Calculated properties

According to r²SCAN-L, FeMnAl$_2$ (space group P4/mmm) has a density of states N(E) averaged over approximately E$_F$ ± 0.4 eV of 0.795 states/eV per atom, a spin polarization P close to the Fermi level of -46.21 % and a largest atomic spin magnetic moment of 2.438 μB. At the HSE06+D3 level, a sheet of Mo2SSe2Te (space group Cm) (4 layers) shows an average distance from each atom to its closest neighbor of 2.476 Å, a geometric thickness (center to center of the outermost atoms) of 23.73 Å and a mean layer spacing of 6.777 Å. At the r²SCAN level, a neutral Sc vacancy defect (Vac$_{Sc}$) (18-fold site) in Sc$_2$Co$_{12}$P$_7$ (space group P$\bar{6}$) (42-atom simulation cell) shows a cell spin magnetic moment of 10.12 μB and a largest atomic spin magnetic moment of 1.057 μB. According to HSE12, V$_4$AgGaC$_2$(11$\bar{2}$0) (space group P$\bar{6}$m2) (5.8 Å thin film) (remark: doubtful) has a calculated minimum vertical band gap of 0.291 eV. According to GGA-PBEsol, Cr$_3$Si$_4$(1 1 0) (space group I4/mmm) (6.4 Å thin film) has a density of states N(E) averaged over approximately E$_F$ ± 0.2 eV of 0.581 states/eV per atom. According to r²SCAN, MgZn$_3$Se$_3$Te(11$\bar{2}$0) (space group P3m1) (4.1 Å thin film) has an ionization potential of 6.21 eV. At the HSE06+D3 level, a two-dimensional structure of YSI (space group Pmmn) (2 ML) (remark: doubtful) shows a m$_e$* of 0.54 m₀. At the r²SCAN level, CaAuGa(1 0 0) (space group C2/m) (7.7 Å thin film) shows a calculated E$_{gap}$ of 0.00 eV. According to PET-OMAD-S (machine-learned potential), IrGe$_2$ (space group Fm$\bar{3}$m) has an enthalpy of formation of -0.25 eV per atom. According to HISS+SOC, Pb$_4$SnS$_4$Se(0 1 0) (space group Imm2) (8.9 Å thin film) has a calculated minimum vertical band gap of 1.083 eV. At the r²SCAN level, a neutral Zn vacancy defect (Vac$_{Zn}$) (14-fold site) in MgCu$_3$Zn$_9$ (space group P$\bar{1}$) (26-atom simulation cell) shows a density of states N(E) averaged over approximately E$_F$ ± 0.4 eV of 0.214 states/eV per atom. At the WC level, CoCuSn4 (space group R-3m) shows a density of states N(E) averaged over approximately E$_F$ ± 0.2 eV of 0.437 states/eV per atom. According to HSE, Mg$_3$Ir$_2$CuIn$_3$(10$\bar{1}$0) (space group P$\bar{6}$2m) (13.2 Å thin film) has a calculated E$_{gap}$ of 0.00 eV. At the WC level, SrCaSn(1 1 0) (space group F$\bar{4}$3m) (8.2 Å thin film) (remark: doubtful: it includes the strain energy of another functional's geometry) shows a specific surface energy of 0.61 J/m^2. According to HSE12s, RaAg$_2$SnS$_4$(0 1 0) (space group I222) (3.6 Å thin film) has a calculated minimum vertical band gap of 3.053 eV. According to GGA-PBEsol, YCuS$_2$(11$\bar{2}$0) (space group P3m1) (5.8 Å thin film) has a specific surface energy of 0.80 J/m^2. At the DD-RSH-CAM level, indium niobate (InNbO$_4$) (space group P2/c) shows a calculated largest energy gap near the Fermi level of 6.021 eV and a calculated ε(lowest unoccupied) − ε(highest occupied) of 6.021 eV. At the GGA-PBEsol level, Rh3InGaS2 (space group R-3m) shows a density of states N(E) averaged over approximately E$_F$ ± 0.4 eV of 0.404 states/eV per atom, a G$_{VRH}$ of 54.79 GPa, a Young's modulus (Voigt–Reuss–Hill average) of 143.7 GPa, an elastic constant C$_{11}$ of 228.3 GPa, an elastic constant C$_{12}$ of 85.04 GPa and an elastic constant C$_{13}$ of 75.63 GPa. According to r²SCAN+rVV10, Mo on the Fe site (Mo$_{Fe}$) (site 1 of 2) in MnFe$_4$Ni$_{15}$ (space group P4/mmm) (12.5% Mo-doped) has a density of states N(E) averaged over approximately E$_F$ ± 0.4 eV of 0.605 states/eV per atom, a spin polarization P close to the Fermi level of -38.33 %, a cell spin magnetic moment of 49.55 μB and a largest atomic spin magnetic moment of 3.727 μB. According to HSE, BaCdO$_2$ (space group Pnma) has an a-axis lattice constant of 6.175 Å, a unit-cell parameter b of 3.658 Å, a unit-cell parameter c of 12.01 Å, a density of 6.900 g/cm³, an average distance from each atom to its closest neighbor of 2.358 Å and a shortest interatomic contact of 2.236 Å. Measurements on BaCdO2 (Pnma) find a = 6.168, b = 3.66, c = 11.95 Å (diffraction, on the paper's own axes). According to PBEsol+DMFT, alpha-cobalt(0001) (space group P6$_3$/mmc) (9.9 Å thin film) has a largest persistent d-electron local moment in the paramagnet of 0.931 μB, a highest instantaneous on-site magnetic moment of the d electrons of 1.669 μB and a quasiparticle mass enhancement of 2.270. At the PET-OMAD-S (machine-learned potential) level, Bi on the Hf site (Bi$_{Hf}$) (next to 6 Te) in Hf$_2$ZrSeTe$_5$ (space group P3m1) (1 of 8 replaced) (remark: doubtful: it includes the strain energy of another functional's geometry) shows a substitution energy E$_{sub}$ of 2.81 eV. At the GGA-PBEsol level, Zr$_6$AlO (space group R$\bar{3}$) shows a lowest optical-branch frequency at the BZ center (negative for an imaginary mode) of 76.29 cm-1. According to HSE, Cd on the Au site (Cd$_{Au}$) in Ca$_2$Pd$_3$AuSi$_4$ (space group P$\bar{4}$m2) (1 of 4 replaced) has a density of states N(E) averaged over approximately E$_F$ ± 0.4 eV of 0.361 states/eV per atom. According to rMS-RPBEl, Pd$_5$AuAl$_6$(0 0 1) (space group P2/m) (19.5 Å thin film) has a calculated E$_{gap}$ of 0.00 eV. According to HSEsol, Be on the Ni site (Be$_{Ni}$) in nickel disilicide (NiSi$_2$) (space group Fm$\bar{3}$m) (1 of 8 replaced) has a density of states N(E) averaged over approximately E$_F$ ± 0.4 eV of 0.233 states/eV per atom. According to DFT-LDA, ZrW$_2$Te$_6$ (space group P$\bar{3}$1m) has a density of states N(E) averaged over approximately E$_F$ ± 0.4 eV of 0.555 states/eV per atom and a frequency of the highest optical mode at Γ in the computed cell of 251.2 cm-1. According to r²SCAN, Cs$_2$PdHgCl$_6$(1 0 0) (space group I4/mmm) (7.4 Å thin film) has a specific surface energy of 0.19 J/m^2. At the r²SCAN level, Sb on the Ge site (Sb$_{Ge}$) (site 1 of 3) in Sr$_2$AgGa$_3$Ge$_4$ (space group C222) (1 of 12 replaced) shows a unit-cell parameter c of 10.13 Å, an average nearest-neighbor distance at the 4-coordinate dopant site of 2.815 Å and a ΔV/V (per-atom volumes) of 2.027 %. According to SG4, the (100) surface of Al4PAs2Sb (space group I-42m) (5.7 Å film) has a specific surface energy of 0.38 J/m^2. At the r²SCAN+rVV10 level, the (001) surface of ZrNi4P2 (space group P42/mnm) (7.1 Å film) (remark: doubtful: it includes the strain energy of another functional's geometry) shows a specific surface energy of 2.41 J/m^2. According to HSE, Fe$_7$GaAl$_4$(10$\bar{1}$0) (space group P$\bar{3}$m1) (10.5 Å thin film) has a density of states N(E) averaged over approximately E$_F$ ± 0.2 eV of 0.266 states/eV per atom, a spin polarization P close to the Fermi level of -0.15 % and a largest atomic spin magnetic moment of 3.181 μB.